Within DFT (r2SCAN), a neutral O self-interstitial (Oᵢ) in orthorhombic perovskite BaTiO₃ (30-atom cell, from the pure elements) (remark: doubtful: it includes the strain energy of another functional's geometry) is found to have an E_form of 1.45 eV.

Within DFT (PBE), the (100) surface of TiO2(B) (space group C2/m) (11.8 Å film) is found to have an E_vac − E_VBM of 7.50 eV. When TiO2 (anatase, I41/amd) is measured, the ionisation energy is 7.3 eV (valence band maximum relative to vacuum).

Within DFT (r2SCAN), the (100) surface of Ca3Au (space group Pnma) (7.8 Å film) is found to have an E_vac − EF of 2.53 eV.

the (1 0 0) In₂AlSb₂As surface (space group Imm2) (4.4 Å film) was studied in DFT (PBEsol), where its γ_surf equals 0.43 J/m^2.

the (1 1 0) GaP surface (5.8 Å film) was studied in DFT (PBEsol), where its electron affinity χ equals 5.09 eV. As measured, it has an electron affinity of 3.74 eV ((110) face, photoemission ionisation energy less the band gap).

Within DFT (PBEsol), the (10-10) surface of TaN (space group P-62m) (16.5 Å film) is found to have an electronic density of states near the Fermi level (within about 0.2 eV) of 0.242 states/eV per atom.

Ba substituting for Y in YSc2N3 (space group C2/m) (1 in 5) was studied in DFT (PBEsol) (remark: doubtful: the moment doesn't fit the electron count, so bands are partly filled on this k-mesh), where its M_tot per cell equals 0.777 μB and its largest local magnetic moment (spin contribution) equals 0.179 μB.

Pt₂S₂SeTe (space group Cm) was studied in DFT (LDA), where its shortest interatomic distance equals 2.369 angstrom.

Within optB88-vdW, Zr₃CN₂ (space group P3̄m1) is found to have an electronic density of states near the Fermi level (within about 0.4 eV) of 0.281 states/eV per atom.

Within RPBE+D3, Se-site Bi (Bi_Se) in Sn₂S₃Se (space group P2/m) (1 in 4) (remark: doubtful) is found to have a M_tot per cell of 0.277 μB and a largest local magnetic moment (spin contribution) of 0.068 μB.

Within PET-OMAD-S (machine-learned potential), the (001) surface of β-RuP4 (space group P-1) (4.6 Å film) is found to have a γ_surf of 1.59 J/m^2.

HfTi3O8 (space group Pm) was studied in SevenNet-0 (machine-learned potential), where its ΔHf equals -3.17 eV per atom.

Within DFT (PBE), the (001) surface of Na2LiNi3O6 (space group P-1) (6.2 Å film) is found to have a magnetic moment of 0.25 μB per atom.

Within DFT (LDA), Ca₄HfSn₃O₁₂ (space group P1̄) is found to have an E_mix (ref. CaSnO₃ and CaHfO₃, both Pnma) of -3.822 meV/atom.

V₂Al₅ (space group P4/mbm) was studied in DFT (PBE) (remark: doubtful: it includes the strain energy of another functional's geometry), where its ΔHf equals -0.21 eV per atom.

the (1 0 0) YVAl₆ surface (space group I4mm) (6.0 Å film) was studied in DFT (LDA), where its E_vac − EF equals 4.23 eV.

Au-site Pt (Pt_Au) in RbAu (space group Pm3̄m) (12.5% Pt) was studied in DFT (PBEsol), where its cell length a equals 4.002 angstrom, its doped-site bond distance d_avg, averaged over the 8 nearest neighbours equals 3.446 angstrom and its relative change in volume per atom equals -1.992 %.

the (1 0 0) Cr₂AsSb surface (space group Pmn2₁) (5.5 Å film) was studied in DFT (LDA), where its E_vac − EF equals 4.51 eV.

Na-site Mg (Mg_Na) in ilmenite NaBiO₃ (1 in 6) was studied in AM05, where its calculated energy gap between occupied and unoccupied states equals 0.000 eV.

Within DFT (PBEsol), Cd2MgZnTe4 (space group P-42m) is found to have a volume of 32.1 Å³/atom.

fluorite-type LuH₂ (space group Fm3̄m) was studied in DFT (PBEsol), where its calculated band gap equals 0.00 eV. In experiments on it, the band gap is 0 eV (a metal, no gap).

Neutral antisite Mg on the In sublattice (Mg_In) (next to 6 In and 6 Zr) in MgZrInC (space group P6̄m2) (32-atom cell, from the pure elements) was studied in rev-vdW-DF2 (remark: doubtful: it includes the strain energy of another functional's geometry), where its E_form equals 1.05 eV.

the (1 1 0) AlSb surface (10.9 Å film) was studied in hybrid DFT (HSE06), where its E_vac − E_VBM equals 5.29 eV. In the lab, the (110) surface of AlSb (F-43m) shows an ionisation energy of 5.22 eV (single crystal, (110) face, 2e+17 carriers per cm³, 300 K, p-type, photoemission threshold).

Within PBE+D3(BJ), neutral antisite S on the In sublattice (S_In) (site 1 of 4) in In₄TeSe₂S (space group R3m) (32-atom cell, from the pure elements) (remark: doubtful) is found to have an E_form of 2.04 eV.